Computed values

geikielite (MgTiO3) (space group R-3) by r2SCAN -> volume per atom 10.2 Å3/atom [experimental value: volume 10.26 Å³/atom (diffraction)]
RbOH (space group Cmc21) by r2SCAN+rVV10 -> volume per atom 15.3 Å3/atom
CrB-type ZrAl by r2SCAN -> volume per atom 19.6 Å3/atom
CuSi2P3 (space group Imm2) by r2SCAN+rVV10 -> volume per atom 17.7 Å3/atom
SrCuScTe3 (space group Cmcm) by r2SCAN+rVV10 -> volume per atom 27.5 Å3/atom
TlSnI3 (space group Pnma) by r2SCAN+rVV10 -> volume per atom 39.0 Å3/atom
TiTa2O7 (space group I-4m2) by r2SCAN -> volume per atom 13.1 Å3/atom
CsHf3Te2 (space group P4/mmm) by r2SCAN+rVV10 -> volume per atom 26.9 Å3/atom
BaTa2O3(AsO4)2 (space group R32) by r2SCAN -> volume per atom 13.9 Å3/atom
USbAs (space group P4/nmm) by r2SCAN -> volume per atom 24.9 Å3/atom [experimental value: volume 24.32 Å³/atom (diffraction)]
CuS (space group F-43m) by r2SCAN -> volume per atom 17.2 Å3/atom [experimental value: CuS (P63/mmc): volume 17.01 Å³/atom (diffraction)]
LaPd2Al (space group Pnma) by r2SCAN -> volume per atom 20.1 Å3/atom
V7Pt (space group I4/mmm) by PBE -> volume per atom 13.6 Å3/atom
BaZnO2 (space group P3121) by r2SCAN+rVV10 -> volume per atom 16.6 Å3/atom [experimental value: volume 17.00 Å³/atom (diffraction)]
LuNiSi3 (space group I4mm) by r2SCAN -> volume per atom 15.2 Å3/atom
AcPtInSn2 (space group P4/nmm) by r2SCAN -> volume per atom 26.3 Å3/atom